L10 RhV
functional: HSE06
remark: without LO-TO splitting
highest-frequency Γ mode without LO–TO splitting: 270 cm^-1

Cs2RbPF6 (Fm-3m), on the lattice of Cs2RbAsF6
functional: SOGGA
remark: without LO-TO splitting
highest-frequency Γ mode without LO–TO splitting: 456 cm^-1

Ta3NbMo2 (P4/mmm)
functional: PBEsol
remark: without LO-TO splitting
highest-frequency Γ mode without LO–TO splitting: 224 cm^-1

Ru2Ni3Ag (P4/mmm)
functional: PBEsol
remark: without LO-TO splitting
highest-frequency Γ mode without LO–TO splitting: 262 cm^-1

CaScCu2Ga2 (P-3m1)
functional: r2SCAN
remark: without LO-TO splitting
highest-frequency Γ mode without LO–TO splitting: 249 cm^-1

CaZrPbO5 (P-1), +2.4% uniaxial strain along [100], other dimensions held
functional: r2SCAN
remark: without LO-TO splitting
highest-frequency Γ mode without LO–TO splitting: 683 cm^-1

F4InY (No. 15)
functional: r2SCAN
remark: without LO-TO splitting
highest-frequency Γ mode without LO–TO splitting: 528 cm^-1

Ge5Sn (No. 156), pressurized to 6 GPa
functional: PBEsol
remark: without LO-TO splitting
highest-frequency Γ mode without LO–TO splitting: 299 cm^-1

cubic SiV3, under uniaxial strain of +1.6% in the [111] direction
functional: HSE06
remark: without LO-TO splitting
highest-frequency Γ mode without LO–TO splitting: 355 cm^-1

CaO4W (No. 88), +3% [001] uniaxial strain, lateral dimensions fixed
functional: PBEsol
remark: without LO-TO splitting
highest-frequency Γ mode without LO–TO splitting: 902 cm^-1
experimental value: unstrained CaO4W (I41/a): highest zone-centre phonon 910 cm⁻¹ (spontaneous Raman)

HfZrS4 (P2/m), -3% uniaxial strain along [010], other dimensions held
functional: r²SCAN+D3(BJ)
remark: without LO-TO splitting
highest-frequency Γ mode without LO–TO splitting: 358 cm^-1

CN2VW2 (No. 5), pressurized to 5 GPa
functional: PET-OMat-S (machine-learned potential)
remark: without LO-TO splitting
highest-frequency Γ mode without LO–TO splitting: 725 cm^-1

TiSe2 (R3m)
functional: vdW-DF2
remark: without LO-TO splitting
highest-frequency Γ mode without LO–TO splitting: 260 cm^-1

O2S2Sb4SeTe (No. 8), under uniaxial strain of +2% in the [010] direction
functional: rVV10
remark: without LO-TO splitting
highest-frequency Γ mode without LO–TO splitting: 534 cm^-1

Ru3Pt (Pm-3m), on the lattice of Fe3Pt
functional: MACE-MPA-0 (machine-learned potential)
remark: without LO-TO splitting
highest-frequency Γ mode without LO–TO splitting: 223 cm^-1

Ra2SrHf2O7 (I4/mmm)
functional: r2SCAN
remark: without LO-TO splitting
highest-frequency Γ mode without LO–TO splitting: 745 cm^-1

BaMg2Zn2 (No. 65)
functional: r2SCAN
remark: without LO-TO splitting
highest-frequency Γ mode without LO–TO splitting: 211 cm^-1

ordered PtSi0.75Ge0.25 (No. 6)
functional: PBEsol
remark: without LO-TO splitting
highest-frequency Γ mode without LO–TO splitting: 398 cm^-1

PbZr (No. 63)
functional: PET-OMat-S (machine-learned potential)
remark: without LO-TO splitting
highest-frequency Γ mode without LO–TO splitting: 178 cm^-1

ordered Ga0.8Al0.2P (No. 82)
functional: r2SCAN
remark: without LO-TO splitting
highest-frequency Γ mode without LO–TO splitting: 436 cm^-1

Al3CuLiNiY3 (No. 174)
functional: PBEsol
remark: without LO-TO splitting
highest-frequency Γ mode without LO–TO splitting: 393 cm^-1

TiRhCuPb (F-43m)
functional: LDA
remark: without LO-TO splitting
highest-frequency Γ mode without LO–TO splitting: 187 cm^-1

Bi2Mg4O (No. 139)
functional: HSE06
remark: without LO-TO splitting
highest-frequency Γ mode without LO–TO splitting: 364 cm^-1

Co4SiGe (Imma)
functional: MACE-MPA-0 (machine-learned potential)
remark: without LO-TO splitting
highest-frequency Γ mode without LO–TO splitting: 396 cm^-1